First-principles data

When a (11-20) thin film of BaNiF6 (about 11 Å thick, with Cl for the outermost F) is calculated with HSE06 (remark: doubtful: the run may have ended in a false, metastable or unconverged electronic or spin state), the calculated energy gap is 0.00 eV.

When Mg8In3 (C2/m) is calculated with HSE06, the calculated energy gap is 0.00 eV.

We ran r²SCAN on TaRh6Pt5(010) (Cmmm, orthorhombic) (17.4 Å film) and found that its calculated energy gap is 0.00 eV.

We ran r²SCAN on FeCo2(110) (C2/m, monoclinic) (10.2 Å film) and found that its calculated energy gap is 0.00 eV.

We ran LDA on MgAu2Ga(10-10) (P6_3/mmc, hexagonal) (7.6 Å film) and found that its calculated energy gap is 0.00 eV.

We ran WC on TaW2Mo(110) (P4mm, tetragonal) (4.5 Å film) and found that its calculated energy gap is 0.00 eV.

When MgAgSn (F-43m, cubic) is calculated with r2SCAN+SOC, the calculated energy gap is 0.00 eV.

When orthorhombic SiP2 (Pnma, orthorhombic) is calculated with HISS, the calculated energy gap is 2.27 eV. Measurements on it find an optical gap of 2.06 eV (5.5 K, A-exciton photoluminescence).

When NbVB(100) (I4/mmm, tetragonal) (8.2 Å film) is calculated with HSE06, the calculated energy gap is 0.00 eV.

When CdSnGe2O6(010) (C2/c, monoclinic) (10.0 Å film) is calculated with HSE06, the calculated energy gap is 2.38 eV.

When TiS2I2 (P-1) is calculated with HISS, the calculated energy gap is 2.09 eV.

When In4S3Se3 (C2) is calculated with HSEsol, the calculated energy gap is 0.54 eV.